Calculated properties

With DFT (PBEsol), we obtain for GaAl7As4Sb4 [Cm, No. 8] (under biaxial strain of +3% in the (100) plane, other dimensions fixed) an average nearest-neighbor distance of 2.564 Å, a shortest As nearest-neighbour distance of 2.506 Å and a longest As bond length in the first coordination shell of 2.569 Å.
With Stillinger-Weber (force field), we obtain for HgZnTe2 [P3m1, No. 156] (biaxially strained by -1.5% in the (0001) plane) an E_strained − E_unstrained of 3.682 meV per atom and a mean in-plane normal stress in the tension-positive convention of -1.251 GPa.
Calculations on Li2MnCoP2 [P-4m2] (+1% biaxial strain in the (001) plane, other dimensions held) with DFT (PBE) yield an average nearest-neighbor distance of 2.365 Å, a shortest Li nearest-neighbour distance of 2.636 Å and a longest Li bond length in the first coordination shell of 2.771 Å.
Calculations on V2SSe2 [P-3m1, No. 164] with PBE+D3(BJ) yield a volume of 22.7 Å³ per atom.
Calculations on In3Al2GaN6 [P31m] with DFT (PBEsol) yield a volume of 13.1 Å³ per atom.
With rSCAN, we obtain for ZrW3Si4 [Pmm2, No. 25] ([001], [010] shear strain component = +3%) a density of electronic states g(E) within roughly 0.2 eV on either side of the Fermi level of 0.385 states/eV per atom.
Measurements on unstrained BaTiO3 (P4mm) find a static permittivity of 1700 (poled ceramic). With DFT (PBE), we obtain for BaTiO3 [P4mm, No. 99] (lattice fixed to that of PbTiO3) (remark: doubtful) a static dielectric constant of 38.0.
As measured, InP (P63mc) has a hole mass of 0.25 m_e (nanostructure, in the basal plane, magneto-photoluminescence up to 29 T). Calculations on wurtzite InP [P63mc] with WC yield a reciprocal of the direction-averaged inverse hole effective mass of 0.095 m0.
Calculations on Sb4Se3Te3 [Pmn21, No. 31] with DFT (LDA) (remark: doubtful: the gap is so narrow that the bands may be inverted) yield a reciprocal of the direction-averaged inverse hole effective mass of 0.688 m0.
With AM05, we obtain for L12 TiPt3 [Pm-3m] (+2.4% biaxial strain in the (001) plane, other dimensions held) a density of electronic states g(E) within roughly 0.2 eV on either side of the Fermi level of 0.402 states/eV per atom, an average Fermi velocity of 2.599 10⁵ m/s, an E_strained − E_unstrained of 28.55 meV per atom and a mean in-plane normal stress in the tension-positive convention of 12.18 GPa.
Calculations on SrAl4 [I4/mmm, No. 139] (biaxially strained by +1.6% in the (100) plane) with DFT (LDA) yield a density of electronic states g(E) within roughly 0.2 eV on either side of the Fermi level of 0.280 states/eV per atom, an E_strained − E_unstrained of 3.428 meV per atom and a mean in-plane normal stress in the tension-positive convention of 1.616 GPa.
With PET-OMat-S (machine-learned potential), we obtain for Ge3Si [P-6m2] a volume of 22.9 Å³ per atom.
With PBE+D3(BJ), we obtain for HfSn2S6 [C2/m] (at 1.5 GPa) a theoretical energy band gap of 0.35 eV.
With PBEsol+D3(BJ)-ATM, we obtain for AlCu [P-6m2] (remark: without LO-TO splitting) an ω_max(Γ) of 333 cm^-1.
With DFT (PBEsol), we obtain for Lu2Zr2O7 pyrochlore a lowest optical phonon frequency at Γ (imaginary shown as negative) of 15.67 cm^-1, an average electronic part of the relative permittivity of 4.933, a n_avg (long-wavelength limit, mean over directions) of 2.221 and a Δn (ne − no) of 0.000.
Calculations on FeTaSe4 [P-6m2, No. 187] (lattice fixed to that of FeTaS4) with rev-vdW-DF2 yield a net magnetization of 0.25 μB per atom.
Calculations on antiperovskite Cr3GaN [Pm-3m, No. 221] (biaxially strained by -2.4% in the (001) plane) with SevenNet-0 (machine-learned potential) (remark: without LO-TO splitting) yield an ω_max(Γ) of 683 cm^-1.
With optB88-vdW, we obtain for beta-HfNCl (biaxially strained by +1% in the (0001) plane) an E_strained − E_unstrained of 2.631 meV per atom and a mean in-plane normal stress in the tension-positive convention of 2.453 GPa.
With DFT (PBEsol), we obtain for HfTi3O8 [P2] (-2% uniaxial strain along [001]) a length of lattice vector a of 4.682 Å, a lattice parameter b of 5.571 Å, a c of 4.861 Å, a theoretical density of 5.895 g/cm3, an average nearest-neighbor distance of 1.885 Å and a shortest O nearest-neighbour distance of 1.855 Å.
Calculations on CuAu-ordered Ga2AsSb with DFT (PBEsol) (remark: doubtful) yield a polycrystalline shear modulus in the Voigt-Reuss-Hill approximation of 32.11 GPa, a Hill-averaged Young's modulus of 81.57 GPa, a C11 of 101.9 GPa, a C12 of 32.70 GPa, a C13 of 42.22 GPa and a C33 of 94.20 GPa.
With DFT (r2SCAN), we obtain for Cd3Se2Te [P3m1] (+0.75% uniaxial strain along [0001]) a theoretical energy band gap of 0.57 eV.
With CHGNet 0.3.0 (machine-learned potential), we obtain for MgCd2HgO4 [R3m, No. 160] a bulk modulus B of 91 GPa.
When NbSe2 (P-6m2) is measured, the volume is 21.56 Å³/atom (diffraction). Calculations on 1T-NbSe2 [P-3m1, No. 164] with PBE+D3(BJ) yield a volume of 20.7 Å³ per atom.
Calculations on Ge3Br2I4 [P-3m1, No. 164] (biaxially strained by +2% in the (0001) plane) with optB88-vdW yield a theoretical direct gap Eg,dir of 1.123 eV.
Calculations on Pd2GeSi [P21] with SevenNet-l3i5 (machine-learned potential) (remark: doubtful: it relaxed to a cell whose proportions differ from the given one's by over 8%; without LO-TO splitting) yield an ω_max(Γ) of 310 cm^-1.
With DFT (PBEsol), we obtain for Pb3Ti2SnO9 [P4mm, No. 99] (biaxially strained by +0.75% in the (001) plane) an E_strained − E_unstrained of 0.626 meV per atom and a mean in-plane normal stress in the tension-positive convention of 1.105 GPa.
With rev-vdW-DF2, we obtain for CrTaS4 [P-6m2, No. 187] a C33 of 55.95 GPa, a C44 of 11.03 GPa and a Poisson's ratio from the Hill-averaged bulk and shear moduli of 0.260.
Calculations on MgTl2C2 [P-3m1, No. 164] with revPBE+D3(BJ) yield a theoretical energy band gap of 0.00 eV.
Experiment gives AgCNS (C2/c) a highest zone-centre phonon of 2150 cm⁻¹ (powder, Raman). Calculations on AgCNS [P63mc, No. 186] with DFT (r2SCAN) (remark: without LO-TO splitting) yield an ω_max(Γ) of 2247 cm^-1.
Calculations on LiIrAu [Imma, No. 74] with BLYP (remark: doubtful: it includes the strain energy of another functional's geometry) yield an E_form of -0.11 eV per atom.
Calculations on Cd2BeS2Se [Imm2, No. 44] with DFT (PBE) yield a CBM effective mass of 0.16 m0.
With PET-OMAD-S (machine-learned potential), we obtain for W2MoSi6 [C222] (-3% biaxial strain in the (010) plane) a volume of 12.7 Å³ per atom.